First-principles data

We ran PET-OMat-S (machine-learned potential) on tetragonal CrAl4 (space group I4/m, tetragonal) and found that its formation energy is -0.1 eV per atom. In the lab, CrAl4 (ε) shows a formation enthalpy of -85.9 kJ/mol.
We ran PBEsol+D3(BJ) on 4H-SiC (initial structure: P63mc) and found that its formation energy is -0.3 eV per atom. In experiments on it, the formation enthalpy is -66.6 kJ/mol (4H).
When rhombohedral MgNiSn2O6 (space group R3, rhombohedral) (collinear AFM, moments changing sign from one (10-10) plane to the next) is calculated with r2SCAN50, the volume is 11 Å³ per atom.
We ran PBEsol+D3 on triclinic SbAs7O12 (space group P1, triclinic) and found that its mean electron effective mass is 1.18 electron masses.
When cubic Ca6HfS8 (space group Fm-3m, cubic) (ε = +3% along [111], all other strain components zero) is calculated with r2SCAN meta-GGA, the hole mass (harmonic mean over directions) is 0.697 m_e, the energy relative to the unstrained cell is 6.227 meV/atom and the uniaxial stress, positive in tension is 2.842 GPa.
We ran DFT-LDA on tetragonal BaCa2NP (space group P4/mmm, tetragonal) (at 6 GPa) and found that its volume is 21 Å³ per atom.
We ran r2SCAN-L on orthorhombic Ta3Nb2C5 (space group Immm, orthorhombic) (+1.5% (010) biaxial strain) and found that its density of states within about 0.2 eV of the Fermi level is 0.354 states/eV per atom.
When orthorhombic AgCd2AlSe4 (space group Pmm2, orthorhombic) is calculated with DFT (PBEsol) (remark: doubtful: it relaxed to a cell whose proportions differ from the given one's by over 8%), the density of states within about 0.4 eV of the Fermi level is 0.051 states/eV per atom and the energy relative to the I-42m order is 53.04 meV/atom.
We ran HSE06 hybrid DFT on PuRh2Si2 (space group I4/mmm) (+3% biaxial strain in the (100) plane) (remark: not the ground state) and found that its calculated band gap is 0.0 eV.
When C8H6N2S6 (space group P21/c) (at 1.5 GPa) is calculated with HSE06+D3(BJ), the mean electron effective mass is 0.51 electron masses.
We ran r2SCAN meta-GGA on orthorhombic Cu2ZnSnS4 (space group Aem2, orthorhombic) and found that its volume is 20 Å³ per atom. In the lab, Cu2ZnSnS4 (I-4) shows a volume of 20.02 Å³/atom (293 K, diffraction).
We ran RPA@PBEsol on cubic RhPtAgAl (space group F-43m, cubic) (remark: doubtful: it includes the strain energy of another functional's geometry) and found that its formation energy is -0.2 eV per atom.
We ran DFT (PBEsol) on tetragonal NaCaIrH6 (space group P4/nmm, tetragonal) and found that its shear modulus (Hill average) is 27.17 GPa, its Young's modulus (Hill average) is 66.12 GPa, its highest zone-centre vibration of the computed cell is 2053 cm⁻¹, its energy relative to the F-43m order is 5.247 meV/atom, its Poisson's ratio (Hill average) is 0.217 and its longitudinal speed of sound in a polycrystal is 4.017 km/s.
We ran PET-OMAD-S (machine-learned potential) on CuBiO2 (space group P21/m) (-0.75% biaxial strain in the (001) plane) and found that its volume is 16 Å³ per atom.
We ran DFT (PBEsol) on orthorhombic Nb4Ni3Rh (space group Pmmm, orthorhombic) and found that its volume is 14 Å³ per atom.
When orthorhombic Sc2Mn4SiGeC2 (space group Amm2, orthorhombic) is calculated with CHGNet 0.3.0 (machine-learned potential) (remark: doubtful: it relaxed to a cell whose proportions differ from the given one's by over 8%), the volume is 13 Å³ per atom.